Simulation summary

With PBE+D4, we obtain for zinc-blende CdSe in F-43m a bulk elastic modulus of 51 GPa. Measurements on CdSe (P63mc) find a bulk modulus of 53 GPa.
With WC, we obtain for WC-type TaC in P-6m2 a density of states N(E) averaged over approximately EF ± 0.2 eV of 0.837 states/eV per atom and an average electron speed at the Fermi level of 3.652 10⁵ m/s.
Calculations on LiMg2Pt in Fm-3m ((001) plane strained biaxially by -1%) with GGA-PBE yield a lowest optical phonon frequency at Γ (imaginary shown as negative) of 160.6 cm-1.
Calculations on ZrTiNbN3 in Imm2 (-1.5% [100] uniaxial strain) with GGA-PBE yield a unit-cell edge length a of 3.074 Å, a b lattice parameter of 4.438 Å, a unit-cell parameter c of 9.495 Å, a mass per unit volume of 7.024 g/cm^3, a mean distance to the closest neighbouring atom of 2.169 Å and a min. Ti–1NN distance of 2.115 Å.
With r2SCAN meta-GGA, we obtain for NiAl in P213 (on the lattice of PtAl) a density of states N(E) averaged over approximately EF ± 0.2 eV of 0.358 states/eV per atom.
With GGA-PBE, we obtain for TiMoN in I41md (-1.2% [100] uniaxial strain) a cell volume per atom of 12.2 Å^3/atom.
Calculations on MnAu2 in I4/mmm ((001) plane strained biaxially by -3%) with GGA-PBE yield a net magnetic moment μ of 1.36 μB/atom. Experimentally, unstrained MnAu2 (I4/mmm) has a saturation moment per atom of 1.16 μB (in a saturating field, field-induced ferromagnetic state, above 20 kOe).
Calculations on BaSrTi2O6 in Fm-3m with rigid-ion Morse (force field) (remark: doubtful) yield an energy relative to the Amm2 ordering of 5.663 meV per atom.
Calculations on CuCNS in P63mc with GW (G₀W₀@PBE) yield a calculated direct band gap of 3.166 eV. Experimentally, CuCNS (rhombohedral beta-CuCNS, R3m) has a smallest direct gap of 3.84 eV (film, UV-vis absorption).
Calculations on TaSSe in P63mc (under 1 GPa) with vdW-DF-C09 yield a density of states N(E) averaged over approximately EF ± 0.2 eV of 0.838 states/eV per atom.
With PW91, we obtain for HfWN2 in P3m1 a density of states N(E) averaged over approximately EF ± 0.2 eV of 0.255 states/eV per atom and an average electron speed at the Fermi level of 2.315 10⁵ m/s.
With r2SCAN meta-GGA, we obtain for CuIn2SnO6 in P-6m2 (under 10 GPa) a net magnetic moment μ of 0.12 μB/atom.